Computed values

According to r²SCAN+D3(BJ), Mo₂NbS₃Se₃ in P3m1 ((0001) biaxial strain, ε = +0.75%) has a mean atomic volume of 19.6 Å3/atom. At the PET-MAD-S 1.6 (machine-learned potential) level, Ge2SiC in Pmm2 (remark: doubtful: it relaxed to a cell whose proportions differ from the given one's by over 8%) shows a mean atomic volume of 15.9 Å3/atom. At the MACE-MPA-0 (machine-learned potential) level, ordered Sn₀.₂Si₀.₈C in P3m1 (-1% axial strain in the [0001] direction) shows a mean atomic volume of 11.6 Å3/atom. At the r2SCAN level, MgZnO2 in P-3m1 (+2.4% uniaxial strain along [11-20]) shows a mean atomic volume of 9.6 Å3/atom. At the PBE level, SrCaSi in Pnma shows a mean atomic volume of 30.4 Å3/atom. When it is measured, the volume is 30.63 Å³/atom (diffraction). At the PBEsol level, TiPtIr2Si4 in Pm (-1.5% uniaxial strain along [001]) shows a mean atomic volume of 14.7 Å3/atom. According to LDA, CuCoSbP in P3m1 ((112̄0) biaxial strain, ε = +2%) has a mean atomic volume of 15.4 Å3/atom. At the PET-OMat-S (machine-learned potential) level, Nb₄TaZrN₆ in C2/m (under an applied pressure of 7.5 GPa) shows a mean atomic volume of 10.9 Å3/atom. According to MS2, ordered GaAs₀.₅Sb₀.₅ in P3m1 has a mean atomic volume of 25.7 Å3/atom. According to CHGNet 0.3.0 (machine-learned potential), FeMnCr₄B₄ in P4/m (-0.75% axial strain in the [001] direction) has a mean atomic volume of 8.8 Å3/atom. At the r2SCAN level, ordered Mg₀.₅Cd₀.₅S₀.₅Se₀.₅ in P3m1 ((101̄0) biaxial strain, ε = -0.8%) shows a mean atomic volume of 25.5 Å3/atom. At the PBE level, β-tin ((001) biaxial strain, ε = -1%) shows a mean atomic volume of 28.0 Å3/atom. As measured, unstrained Sn (I41/amd) has a volume of 27.05 Å³/atom (diffraction).